We ran r²SCAN+SOC on a (100) slab of CsAlH2 (Cmcm, #63) (14.8 Å thick) and found that its valence band maximum below the vacuum level is 2.23 eV.

We ran vdW-DF-C09 on a neutral vacant Au site in a sheet of AuInTe2 (32-atom host supercell) and found that its valence band maximum below the vacuum level is 5.14 eV.

When the (010) surface of SrLaO4 (Cm) (8.1 Å film) is calculated with HSE06, the valence band maximum below the vacuum level is 5.01 eV.

When a film, in (11-20) orientation, of KIrS2 (film thickness ~11 Å, plane indexed on the ordered lattice) is calculated with optPBE-vdW, the valence band maximum below the vacuum level is 3.59 eV.

When a (010) slab of Ge3O4 (Pbam, #55) (8.4 Å thick) is calculated with r²SCAN+rVV10, the valence band maximum below the vacuum level is 6.01 eV.

We ran r2SCAN on a (010) slab of SiGe2N4 (P21/m, #11) (7.6 Å thick) and found that its valence band maximum below the vacuum level is 6.09 eV.

We ran PBEsol on a (110) slab of Cd2ZnSe3 (Cmc21, #36) (8.2 Å thick) and found that its valence band maximum below the vacuum level is 5.81 eV.

When a 2D slab of Tl4ZrSe4 (C2/m, #12) (2L) is calculated with rev-vdW-DF2, the valence band maximum below the vacuum level is 4.57 eV.

We ran HISS on the (001) surface of BiAsS3 (Pnma) (6.5 Å film) and found that its valence band maximum below the vacuum level is 6.52 eV.

We ran PBEsol on a (010) slab of Cu2SnS3 (dicopper tin trisulfide) (Imm2, #44) (5.7 Å thick) and found that its valence band maximum below the vacuum level is 5.16 eV. In experiments on Cu2SnS3 (Cc), the ionisation energy is 5.18 eV (powder, photoemission yield spectroscopy).

When a (11-20) slab of BaTlAs (P3m1, #156) (6.9 Å thick) is calculated with r²SCAN+D4, the valence band maximum below the vacuum level is 3.35 eV.

We ran HSE06 on a (101) slab of SrGaAlSe4 (P4/nbm, #125) (12.0 Å thick) and found that its valence band maximum below the vacuum level is 6.37 eV.

When a neutral vacant S site (next to 1 As and 2 In) in a sheet of InAsS3 (20-atom host supercell) is calculated with HSE06 (remark: doubtful), the valence band maximum below the vacuum level is 5.84 eV.

When a (100) slab of Ca2PtO4 (Pbam, #55) (5.7 Å thick) is calculated with SCAN+rVV10, the valence band maximum below the vacuum level is 4.15 eV.

When the (010) surface of AgBi2S3F (P21/m) (7.9 Å film) is calculated with HSE06, the valence band maximum below the vacuum level is 5.78 eV.

When a (100) slab of AgCuHgSiS4 (I-4, #82) (5.5 Å thick) is calculated with HSEsol, the valence band maximum below the vacuum level is 6.55 eV.

We ran HISS on a 2D slab of BiTe2 (C2/m, #12) (3L) and found that its valence band maximum below the vacuum level is 4.94 eV.

When a (010) slab of BaVSn2F8 (P-1, #2) (11.0 Å thick) is calculated with HSE06, the valence band maximum below the vacuum level is 4.20 eV.

When a (11-20) slab of KMnSbI6 (P312, #149) (3.8 Å thick) is calculated with HSE06 (remark: doubtful: a label or description may not fit the structure that was computed), the valence band maximum below the vacuum level is 6.76 eV.

We ran LDA on a 2D slab of AgGaP2S6 (C2, #5) (thickness 1 layer) and found that its valence band maximum below the vacuum level is 5.86 eV.

We ran r2SCAN on a (11-20) slab of RbBrF6 (rubidium hexafluorobromate) (R-3m, #166) (11.7 Å thick) and found that its valence band maximum below the vacuum level is 8.50 eV.

We ran BLYP on a (100) slab of InSb2Se (P-1, #2) (8.0 Å thick) and found that its valence band maximum below the vacuum level is 4.54 eV.

We ran rVV10 on a film, in (100) orientation, of K2CdSiTe4 (~13 Å thick, indexed on the ordered crystal's axes, outermost Te replaced by Se) and found that its valence band maximum below the vacuum level is 5.27 eV.

When a (100) slab of AlB2N2P (I-4m2, #119) (7.4 Å thick) is calculated with LDA, the valence band maximum below the vacuum level is 4.67 eV.

When the (11-20) surface of CsBiSTe (R3m) (6.5 Å film) is calculated with LDA, the valence band maximum below the vacuum level is 4.69 eV.

We ran PBEsol on a neutral vacant Sn site in a sheet of SnTiO3 (30-atom host supercell) (remark: doubtful) and found that its valence band maximum below the vacuum level is 5.83 eV.

We ran HSE06 on a 2D slab of CuBiSeTe and found that its valence band maximum below the vacuum level is 5.35 eV.

When a (001) slab of CdS (cadmium sulfide) (P42/mnm, #136) (10.4 Å thick) is calculated with LDA, the valence band maximum below the vacuum level is 6.05 eV. Measurements on CdS (phase not stated) find an ionisation energy of 7.26 eV (photothreshold).

When a 2D slab of orthorhombic copper germanate (thickness 1 layer) is calculated with rVV10 (remark: not the ground state), the valence band maximum below the vacuum level is 6.35 eV.

We ran r2SCAN on the (001) surface of RbSb (P212121) (12.7 Å film) and found that its valence band maximum below the vacuum level is 2.24 eV.

We ran HSE06 on a neutral vacant Se site (site 1 of 3) in a sheet of InGa5Te3Se3 (36-atom host supercell) (remark: doubtful) and found that its valence band maximum below the vacuum level is 5.45 eV.

We ran PBEsol on a (001) slab of aragonite (calcium carbonate) (11.9 Å thick) and found that its valence band maximum below the vacuum level is 5.07 eV.